We ran PBEsol on CdO₄Sc₂ in Fd3̄m and found that its mean electron effective mass is 0.35 electron masses.
When Pb3Zn3STe5 in P3m1 is calculated with r²SCAN, the formation energy is -0.42 eV per atom.
When AgAsBr₂Sn₂ in P6̄m2 is calculated with PW91, the density of states within about 0.2 eV of the Fermi level is 0.125 states/eV per atom.
When YScAlN3 in Cm (+2% uniaxial strain along [010]) is calculated with PET-OMAD-S (machine-learned potential), the volume is 11.4 Å³ per atom.
When white tin (Sn) is calculated with PBE, the volume is 28.4 Å³ per atom. When it is measured, the volume is 27.05 Å³/atom (diffraction).
When ZnGeP2 in R3m is calculated with PBEsol, the density of states within about 0.2 eV of the Fermi level is 0.132 states/eV per atom.
When CuBiS3 in C2/m (at 6 GPa) is calculated with PBEsol, the density is 6.189 g/cm³, the mean distance to the nearest neighbour is 2.282 Å and the shortest distance from Bi to another atom is 2.547 Å.
We ran LDA on a sheet of GeSb2Se2Te2 (+0.75% uniaxial strain along a shortest lattice vector) (remark: doubtful) and found that its ionization potential is 6.10 eV.
We ran PBE on ordered Hf₀.₅Zr₀.₅O₂ in I4₁/a (biaxially strained by +2% in the (001) plane) and found that its volume is 11.8 Å³ per atom.
We ran SevenNet-l3i5 (machine-learned potential) on N₄NbZr₃ in Pm3̄m and found that its bulk modulus is 252 GPa.
We ran PET-MAD-S 1.6 (machine-learned potential) on Cs₄S₄Se in P4̄3m (biaxially strained by +3% in the (111) plane) and found that its volume is 39.0 Å³ per atom.
When CsF₃Tl in Fm3̄m is calculated with PBEsol, the volume is 21.2 Å³ per atom.
We ran PBE on Co₆LiP₄ in P6̄m2 (biaxially strained by +3% in the (101̄0) plane) and found that its lattice constant c is 3.430 Å, its density is 6.285 g/cm³, its mean distance to the nearest neighbour is 2.261 Å, its shortest distance from P to its first shell of neighbours is 2.161 Å, its longest distance from P to its first shell of neighbours is 2.369 Å and its strain normal to the (10-10) plane is -2.031 %.
When beta-N₄Si₃ (+2.25% [112̄0]/[11̄00] shear strain) is calculated with PBE+D3, the computed smallest direct gap is 4.291 eV. In experiments on unstrained N4Si3 (c (cubic), Fd-3m), the band gap is 4.8 eV.
We ran MS2 on Zr2NbV2Re in C2/m (+3% biaxial strain in the (010) plane) and found that its density of states within about 0.2 eV of the Fermi level is 1.104 states/eV per atom.
We ran LDA on a sheet of VSeTe (remark: doubtful) and found that its work function is 5.32 eV.
We ran LDA on AgCoNiTi in P4mm and found that its density of states within about 0.2 eV of the Fermi level is 0.362 states/eV per atom, its mean Fermi velocity is 2.430 10⁵ m/s and its largest spin moment on one atom is 0.000 μB.
We ran r²SCAN on 4H-CGe (biaxially strained by +2% in the (0001) plane) and found that its strain normal to the (0001) plane is -0.393 %.
We ran PBEsol on B₂CLi₂Y in I4/mmm and found that its density of states within about 0.2 eV of the Fermi level is 0.314 states/eV per atom, its Drude plasma energy (mean over directions) is 4.023 eV, its Drude plasma energy (in the basal plane) is 4.546 eV, its Drude plasma energy (along c) is 2.684 eV, its resistivity times mean free path, ρλ (mean over directions) is 16.32 10⁻¹⁶ Ω m² and its resistivity times mean free path, ρλ (in the basal plane) is 12.97 10⁻¹⁶ Ω m².
When Mn₂TlV in Fm3̄m (in the unit cell of VMn₂Al) is calculated with MACE-MPA-0 (machine-learned potential), the shear modulus (Hill average) is 102.5 GPa, the Young's modulus (Hill average) is 277.9 GPa, the elastic constant C11 is 431.1 GPa, the elastic constant C12 is 264.5 GPa, the elastic constant C44 is 117.8 GPa and the Poisson's ratio (Hill average) is 0.355.
We ran HSE06@PBE on AlO₃Y in Imma (-0.75% [001] uniaxial strain) and found that its computed band gap is 6.36 eV.
When Hf6ZrN7 in C2/m (+2.4% biaxial strain in the (001) plane) is calculated with PBE, the density of states within about 0.4 eV of the Fermi level is 0.332 states/eV per atom, the energy relative to the unstrained cell is 20.44 meV/atom and the mean in-plane stress, positive in tension is 11.39 GPa.
When GeSSe in P3m1 (-2% [112̄0] uniaxial strain) is calculated with PBE+D3(BJ), the density of states within about 0.2 eV of the Fermi level is 0.210 states/eV per atom, the energy relative to the unstrained cell is 2.641 meV/atom and the uniaxial stress, positive in tension is -2.110 GPa.
When MgP₂S₆Ti in C2 is calculated with PBE+D3(BJ) (remark: not the ground state), the mean distance from the S site to its first shell of neighbours is 2.062 Å.